Simulation summary

| Crystal | Space group | Case | Theory | Remark | Result | lab value |
|---|---|---|---|---|---|---|
| KO$_{3}$I | P2$_{1}$/m, monoclinic | - | DFT-PBEsol | - | atomic volume 18.9 Å^3/atom | KO3I (P1): volume 17.78 Å³/atom (diffraction) |
| VIr$_{3}$ | Pm$\bar{3}$m, cubic | substitutional Mg on the vanadium site, with 12.5% magnesium | DFT-r2SCAN | - | lattice constant a 3.816 Å; mean distance between the dopant and its 12 nearest neighbours 2.747 Å; volume change per atom 0.498 % | - |
| (110) AuAg$_{4}$ surface | I4/m, tetragonal | 13.6 Å thick film | DFT-PBEsol | - | work function φ 4.24 eV | - |
| Ti$_{4}$CuGaN$_{2}$ | P$\bar{6}$m2, hexagonal | substitutional Co on the Cu site, on 1 of 4 sublattice sites | DFT-PBEsol | - | average DOS within approximately ±0.4 eV of the Fermi level 0.595 states/eV per atom | - |
| (001) Nb$_{3}$Ru surface | Cmcm, orthorhombic | 9.0 Å thick film | MS-B86bl | doubtful: it includes the strain energy of another functional's geometry | surface energy per unit area 2.54 J m-2 | - |
| inverse spinel magnesium indium oxide | Imma, orthorhombic | substitutional Ag on the Mg site, on 1 of 4 sublattice sites | r2SCAN+D4 | - | calculated largest E$_{g}$ near the Fermi energy 0.367 eV; calculated HOMO-LUMO energy gap ΔE$_{HL}$ 0.146 eV | - |
| Ga7PAs5Sb | Cm | neutral Ga-on-As antisite (site 3 of 5), 42-atom cell, from the pure elements | PBEsol+D3 | doubtful: it includes the strain energy of another functional's geometry | E$_{form}$ 1.82 eV | - |
| antimony thiophosphate | C222$_{1}$, orthorhombic | - | HISS+SOC | - | calculated bandgap energy 2.99 eV | - |
| Te4O9 | R-3 | - | r2SCAN+rVV10 | - | lattice constant a 9.327 Å; lattice parameter c 14.46 Å | a = 9.32, c = 14.486 Å (diffraction) |
| lithium hexahydridoplatinate(IV) | Fm$\bar{3}$m, cubic | (111) surface plane, 11.4 Å thick film | optB88-vdW | doubtful: it includes the strain energy of another functional's geometry | surface energy per unit area 0.30 J m-2 | - |
| TiTaCo$_{2}$Al$_{2}$Ni$_{2}$ | Cm, monoclinic | - | EAM (force field) | doubtful: it relaxed to a cell whose proportions differ from the given one's by over 8% | Hill shear modulus 34.18 GPa; modulus of elasticity (Hill average) 94.26 GPa; maximum zone-centre vibrational frequency of the computational cell 346.6 cm⁻¹; ν$_{VRH}$ 0.379; longitudinal wave speed c$_{L}$ in a polycrystal 4.760 km s⁻¹; speed of sound (shear waves, polycrystal) 2.103 km s⁻¹ | - |
| CaFAt | P4/nmm | sheet, 1 layer | r2SCAN+D4 | - | ionization potential (IP) 6.02 eV | - |
| (110) MnAu$_{2}$Zn surface | Fm$\bar{3}$m, cubic | 8.9 Å thick film | DFT-HSE06 | - | calculated bandgap energy 0.00 eV | - |
| Cd4S3Se | Pm | neutral Cd vacancy (site 4 of 4), 32-atom cell, from the pure elements | optB88-vdW | doubtful: it includes the strain energy of another functional's geometry | E$_{form}$ 3.64 eV | - |
| monoclinic Ba$_{2}$BiSbO$_{6}$ | - | substitutional Hf on the Bi site, on 1 of 4 sublattice sites | DFT-HSE06 | doubtful: it includes the strain energy of another functional's geometry | energy of substitution -5.74 eV | - |
| MnRh$_{4}$NiGa$_{2}$ | P4/mmm, tetragonal | neutral Ni monovacancy, 32-atom cell, chemical potentials of the pure elements | PET-OMat-S (machine-learned potential) | - | E$_{form}$ 0.74 eV | - |